Mg2CdZnSe4 (P4/mmm), -2.25% biaxial strain in the (110) plane
functional: DFT (PBE)
remark: doubtful
density of states N(E) averaged over approximately EF ± 0.2 eV: 0.107 states/eV per atom

Ni (Fm-3m)
functional: PBE+rVV10L
density of states N(E) averaged over approximately EF ± 0.2 eV: 1.673 states/eV per atom
Fermi-surface average of vF: 2.793 10⁵ m/s
spin polarisation of the electronic states near the Fermi level: -79.27 %
polycrystalline shear modulus in the Voigt-Reuss-Hill approximation: 97.98 GPa
VRH-averaged elastic modulus E: 253.7 GPa
single-crystal elastic constant C11: 285.7 GPa
lab value: shear modulus = 76 GPa (fcc), Young's modulus = 210 GPa (approximate), C11 = 246.5 GPa (single crystal, 293 K, adiabatic)

Sb2Al3As5 (R3m)
functional: DFT-LDA
density of states N(E) averaged over approximately EF ± 0.2 eV: 0.273 states/eV per atom

La2FeAlO6 (P4/mmm)
functional: DFT (PBEsol)
density of states N(E) averaged over approximately EF ± 0.2 eV: 0.252 states/eV per atom
spin polarisation of the electronic states near the Fermi level: -57.75 %
maximum local spin moment: 2.067 Bohr magnetons

AuIn (Fm-3m)
functional: DFT (PBEsol)
density of states N(E) averaged over approximately EF ± 0.2 eV: 0.358 states/eV per atom

TiVGe2 (Pmm2), +2.25% shear strain between [001] and [010]
functional: DFT (PBEsol)
density of states N(E) averaged over approximately EF ± 0.2 eV: 0.671 states/eV per atom
Fermi-surface average of vF: 3.895 10⁵ m/s

tetragonal BaFe2As2 (I4/mmm)
functional: DFT (PBE)
remark: doubtful
density of states N(E) averaged over approximately EF ± 0.2 eV: 0.644 states/eV per atom

HfPt3Si4 (Pm)
functional: DFT (PBE)
density of states N(E) averaged over approximately EF ± 0.2 eV: 0.491 states/eV per atom

MgAgAs-type ErNiSb, -1.5% biaxial strain in the (001) plane
functional: DFT-LDA
remark: doubtful
density of states N(E) averaged over approximately EF ± 0.2 eV: 3.931 states/eV per atom

HfZr2Ti2N5 (Immm)
functional: DFT (PBEsol)
density of states N(E) averaged over approximately EF ± 0.2 eV: 0.378 states/eV per atom

Co2AlPb2 (P-3m1)
functional: DFT-LDA
density of states N(E) averaged over approximately EF ± 0.2 eV: 0.845 states/eV per atom

LaIrGe (I41md)
functional: r2SCAN meta-GGA
density of states N(E) averaged over approximately EF ± 0.2 eV: 0.431 states/eV per atom

Cu3Al2 (C2/m), +1.5% biaxial strain in the (001) plane
functional: DFT (PBEsol)
density of states N(E) averaged over approximately EF ± 0.2 eV: 0.199 states/eV per atom

PbSrNb2O6 (P4/mmm)
functional: WC
density of states N(E) averaged over approximately EF ± 0.2 eV: 0.316 states/eV per atom

α-Co
functional: WC
density of states N(E) averaged over approximately EF ± 0.2 eV: 0.893 states/eV per atom
Fermi-surface average of vF: 3.581 10⁵ m/s
spin polarisation of the electronic states near the Fermi level: -63.95 %
maximum local spin moment: 1.683 Bohr magnetons
lab value: ordered moment = 1.71 μB (powder, for Co)

FePd6Au (P4/mmm)
functional: revTPSS
density of states N(E) averaged over approximately EF ± 0.2 eV: 0.930 states/eV per atom
spin polarisation of the electronic states near the Fermi level: -36.60 %
maximum local spin moment: 3.348 Bohr magnetons

SiAl2 (P-3m1), on the lattice of GaAl2
functional: DFT (PBEsol)
density of states N(E) averaged over approximately EF ± 0.2 eV: 0.417 states/eV per atom

TiTe2, sheet
functional: r²SCAN+SOC
density of states N(E) averaged over approximately EF ± 0.2 eV: 0.386 states/eV per atom

Al4P3 (R-3m)
functional: optB88-vdW
remark: doubtful
density of states N(E) averaged over approximately EF ± 0.2 eV: 0.196 states/eV per atom

TiMnGa2 (Cmmm), +1.5% biaxial strain in the (001) plane
functional: DFT (PBEsol)
density of states N(E) averaged over approximately EF ± 0.2 eV: 0.685 states/eV per atom
spin polarisation of the electronic states near the Fermi level: 7.82 %
maximum local spin moment: 2.593 Bohr magnetons
elastic strain energy: 3.577 meV per atom
avg. in-plane stress (+ = tension): 2.551 GPa

CuZr (Cm), +1% biaxial strain in the (010) plane
functional: DFT (PBEsol)
density of states N(E) averaged over approximately EF ± 0.2 eV: 1.016 states/eV per atom
elastic strain energy: 1.783 meV per atom
avg. in-plane stress (+ = tension): 1.699 GPa

Ru2IrNi (Pmm2), +1.5% uniaxial strain along [100], other dimensions held
functional: AM05
density of states N(E) averaged over approximately EF ± 0.2 eV: 1.195 states/eV per atom
Fermi-surface average of vF: 3.075 10⁵ m/s

WRu3N4 (P-3m1)
functional: DFT-LDA
density of states N(E) averaged over approximately EF ± 0.2 eV: 0.988 states/eV per atom

Fe2PtPd5 (P4/mmm)
functional: DFT (PBEsol)
remark: doubtful
density of states N(E) averaged over approximately EF ± 0.2 eV: 0.973 states/eV per atom

CsCl-type VRu
functional: DFT-LDA
density of states N(E) averaged over approximately EF ± 0.2 eV: 1.494 states/eV per atom
Fermi-surface average of vF: 3.257 10⁵ m/s

L12 ScPd3 (Pm-3m)
functional: DFT (PBEsol)
density of states N(E) averaged over approximately EF ± 0.2 eV: 0.660 states/eV per atom
Fermi-surface average of vF: 3.672 10⁵ m/s
polycrystalline shear modulus in the Voigt-Reuss-Hill approximation: 71.55 GPa
VRH-averaged elastic modulus E: 188.6 GPa
single-crystal elastic constant C11: 232.3 GPa
single-crystal elastic constant C12: 143.2 GPa

MnFeCo6 (P4/mmm), +1.6% biaxial strain in the (110) plane
functional: DFT (PBEsol)
remark: doubtful
density of states N(E) averaged over approximately EF ± 0.2 eV: 1.223 states/eV per atom
spin polarisation of the electronic states near the Fermi level: -56.31 %
maximum local spin moment: 2.594 Bohr magnetons
elastic strain energy: 7.311 meV per atom
avg. in-plane stress (+ = tension): 6.881 GPa

NbN (P63mc)
functional: DFT-LDA
density of states N(E) averaged over approximately EF ± 0.2 eV: 0.295 states/eV per atom
Fermi-surface average of vF: 3.346 10⁵ m/s

Co3Sn3Si (Cm)
functional: r²SCAN+rVV10
density of states N(E) averaged over approximately EF ± 0.2 eV: 0.534 states/eV per atom

Fe6CoPt (P4/mmm), +1% biaxial strain in the (001) plane
functional: DFT (PBEsol)
density of states N(E) averaged over approximately EF ± 0.2 eV: 0.627 states/eV per atom
spin polarisation of the electronic states near the Fermi level: -39.82 %
maximum local spin moment: 2.700 Bohr magnetons
elastic strain energy: 1.293 meV per atom
avg. in-plane stress (+ = tension): 1.895 GPa

YHg (Pm-3m), +2% biaxial strain in the (001) plane
functional: rSCAN
density of states N(E) averaged over approximately EF ± 0.2 eV: 0.802 states/eV per atom
Fermi-surface average of vF: 4.539 10⁵ m/s
elastic strain energy: 5.824 meV per atom
avg. in-plane stress (+ = tension): 1.816 GPa

InGaBi2 (R-3m)
functional: r2SCAN meta-GGA
density of states N(E) averaged over approximately EF ± 0.2 eV: 0.578 states/eV per atom
Fermi-surface average of vF: 9.596 10⁵ m/s